Calculated properties

Crystal & Symmetry & System & Functional & Result & experiment \\
\hline
NiAg₄Al₅ & Pm & - & r²SCAN & a 2.910 Å; length of lattice vector b 4.237 Å; lattice parameter c 12.67 Å & - \\
Y2Pt6P & C2/m & S substituting for P, 25% S & r²SCAN & a 9.672 Å; length of lattice vector b 5.582 Å; lattice parameter c 6.040 Å; mean dopant-site bond length (CN = 6) 2.459 Å; volumetric strain based on volume per atom 0.355 % & - \\
LaFeO₃ & Pnma & N substituting for O (N_O) (5-fold site), 1 of 24 replaced & PBEsol & a 5.376 Å; length of lattice vector b 7.595 Å; lattice parameter c 5.436 Å; mean dopant-site bond length (CN = 2) 1.832 Å; volumetric strain based on volume per atom -0.186 % & - \\
CaAg4P2 & P42/mnm & - & r²SCAN & a 7.922 Å; lattice parameter c 4.164 Å; volumetric mass density 6.781 g/cc; mean nearest-neighbour distance 2.628 Å; average distance from Ag to its 9 nearest neighbors 2.825 Å & - \\
MgZrAl & P-62m & - & r²SCAN & a 7.887 Å; lattice parameter c 3.321 Å; volumetric mass density 3.968 g/cc; mean nearest-neighbour distance 2.864 Å; minimum interatomic distance 2.798 Å & - \\
In₂AlN₂P & Pm & - & r²SCAN & a 6.232 Å; length of lattice vector b 3.567 Å; lattice parameter c 8.910 Å & - \\
KCrS₂O₈ & P3̄ & vanadium substituting for S, 1 of 6 replaced & HSE06 & a 4.881 Å; lattice parameter c 8.206 Å; mean dopant-site bond length (CN = 4) 1.693 Å; volumetric strain based on volume per atom 2.898 % & - \\
orthorhombic LaYO3 & Pnma & - & r²SCAN & a 6.089 Å; length of lattice vector b 8.527 Å; lattice parameter c 5.884 Å & a = 6.086, b = 8.511, c = 5.89 Å (powder, diffraction, on the paper's own axes) \\
SnHg3Se4 & Pmn21 & - & HSE06 & a 8.731 Å; length of lattice vector b 7.573 Å; lattice parameter c 7.600 Å; volumetric mass density 6.850 g/cc; mean nearest-neighbour distance 2.687 Å; minimum interatomic distance 2.650 Å & - \\
Cu3SbSe4 & I-42m & As substituting for Cu (site 1 of 2), 1 in 12 & r²SCAN & a 5.718 Å; lattice parameter c 11.44 Å; mean dopant-site bond length (CN = 4) 2.622 Å; volumetric strain based on volume per atom 3.211 % & - \\
NbWTi₂C₄ & R3̄m & - & r²SCAN & a 3.088 Å; lattice parameter c 30.43 Å & - \\
ZrSeTe & - & isolated sheet & r²SCAN & a 3.923 Å; thickness excluding van der Waals radii 3.299 Å & - \\